Simulation summary

| Compound | Symmetry | Case | Theory | Remark | Result | measured |
|---|---|---|---|---|---|---|
| TlSrCl3 | Cmcm | - | rev-vdW-DF2 | - | ΔH_f -2.06 eV atom⁻¹ | - |
| Al6C3N2 | R-3m, #166 | - | Boltzmann equation in r2SCAN | without scattering by electrons | highest-to-lowest directional ratio of lattice thermal conductivity κ_l at room temperature obtained by solving the BTE with r2SCAN force constants 1.64; smallest eigenvalue of the κ_L tensor at room temperature (r2SCAN-BTE) 27.33 W m⁻¹ K⁻¹; κ_l,avg at room temperature (r²SCAN) 39.01 W m⁻¹ K⁻¹ | - |
| CaMg2F6 | P42/mnm | - | r2SCAN meta-GGA | - | crystallographic density D_x 3.02 g/cm³; ΔE vs. competing phases 50 meV/atom; energy of cohesion 5.12 eV atom⁻¹ | - |
| NiTeO4 | P21/c, #14 | temperature: 300, grain: 20 | Boltzmann equation in r2SCAN+U | - | mean fractional linewidth ⟨Γ/ω⟩ at room temperature from the r2SCAN+U phonon Boltzmann equation 0.91 %; wave-like tunneling fraction of the lattice thermal conductivity at room temperature from the Boltzmann transport equation with r2SCAN+U 1.13 % | - |
| V2Ru3Si | P-3m1, #164 | - | r2SCAN meta-GGA | - | net magnetization 0.00 μB per atom | - |
| ordered NiGe0.25Si0.75 | P21/m, #11 | - | r2SCAN meta-GGA | - | signed spin polarisation of the current (majority +, minority −) 0.00 %; smallest principal plasma frequency 4.65 eV; free-carrier plasma frequency along the direction where it is highest 5.59 eV; ρλ figure of merit 13.2 10⁻¹⁶ Ω m²; resistivity–mean free path product along the most favorable axis 10.9 10⁻¹⁶ Ω m²; worst-axis ρλ product 16.7 10⁻¹⁶ Ω m² | - |
| SmMn6Sn4Ge2 | P6/mmm | - | r2SCAN meta-GGA | 4f moments left out | net magnetization 0.00 μB per atom | - |
| In4Sb2S9 | P-3c1, #165 | - | strained cells' stresses (r2SCAN) | - | longitudinal modulus M passed to AMSET 109 GPa | - |
| Ru2Al3 | P-3m1, #164 | - | r2SCAN, with independent particles | - | Im(ñ) of the film at 193 nm 1.59; n_film(193 nm) 2.20; thickness for OD 3 at 193 nm 66 nm | - |
| Dy(HCO2)3 | R3m, #160 | - | HSE06 hybrid DFT | 4f levels left out | computed minimum direct band gap 5.84 eV; computed SOC-corrected band gap 5.84 eV | - |
| CaPtGa | Pnma, #62 | - | r2SCAN meta-GGA | - | cell volume per atom 19.8 A^3/atom | volume = 20.14 Å³/atom (diffraction) |
| Tl3In5Se8 | P422 | - | r2SCAN+rVV10 | - | net magnetization 0.00 μB per atom | - |